First-principles data

compound	space group	system	functional	remark	result	experiment
SrCa₂Ga₂	I4/mmm	(100)-oriented surface, 14.5 Å thin film	r²SCAN	-	calculated bandgap 0.00 eV	-
Hf₂TiO₆	P4₂/mnm	(001)-oriented surface, 14.0 Å thin film	LDA	-	electron affinity (EA) 2.41 eV	-
InBi2Te4	R-3m	-	vdW-DF-cx	-	N(E) within ~0.2 eV of E_F 0.480 states/eV per atom	-
KSnH	Ama2	(100)-oriented surface, 14.0 Å thin film	HSE06	-	calculated minimum direct energy gap 0.489 eV	-
RuPtNiAl₃	P4mm	point defect Zn_Pt, 1 of 4 replaced	vdW-DF2	-	N(E) within ~0.4 eV of E_F 0.343 states/eV per atom	-
B20 NiSi	-	vanadium substitutional on silicon, 1 of 16 replaced	HSE06	-	N(E) within ~0.4 eV of E_F 0.270 states/eV per atom	-
IrO₂	P4₂/mnm	-	r²SCAN	-	lattice constant a 4.508 Å; c-axis length 3.177 Å	a = 4.49, c = 3.14 Å (rutile)
Sc₂RuZn₄	P4/nmm	point defect Zr_Sc (10-fold site), 1 of 8 replaced	PBEsol+DMFT	-	long-time d-shell moment in the paramagnet (maximum over sites) 0.046 Bohr magnetons; largest instantaneous d-shell magnetic moment 1.385 Bohr magnetons	-
β-Mn-type Mo₃Al₂C	-	point defect Pt_Al, 12.5% Pt doping	r²SCAN	doubtful: the cells may differ in a second way, such as a distortion that only some of them made, so their differences needn't come from the stated change	lattice constant a 6.859 Å; avg. dopant–NN distance (12 neighbors) 2.819 Å; ΔV/V (per-atom volumes) 0.270 %	-
V₂NbTa₂C₅	R3m	point defect v_V× (site 1 of 2), 40-atom supercell, referenced to the pure elements	SCAN+rVV10	doubtful: it includes the strain energy of another functional's geometry	E_f 4.78 eV	-
Hf₂ZrCoCu₂Al₃	Amm2	-	PBEsol	-	N(E) within ~0.2 eV of E_F 0.724 states/eV per atom	-
alpha-Bi₂Se₃	-	-	v2-sregTM	-	calculated maximum gap around the Fermi energy 0.556 eV; calculated HOMO-LUMO gap 0.556 eV	band gap = 0.2 eV (trigonal layered, optical measurement)
ZnIn5Te8	C2	neutral Zn interstitial, 28-atom cell, from the pure elements	r2SCAN+D3(BJ)	doubtful: it includes the strain energy of another functional's geometry	E_f 0.49 eV	-
Ni3In	Pm-3m	(311) surface, 6.7 Å film	HISS	-	calculated bandgap 0.00 eV	bulk Ni3In (P63/mmc): band gap = 0 eV (a metal, no gap)
Rb₂ReI₆	Fm-3m	(111)-oriented surface, 13.0 Å thin film	LDA	not the ground state	electron affinity (EA) 4.85 eV	-
Sb₄Te₃	R-3m	point defect Zr_Sb (6-fold site), 1 of 16 replaced	r2SCAN+SOC	doubtful: it includes the strain energy of another functional's geometry	substitution energy E_sub -1.90 eV	-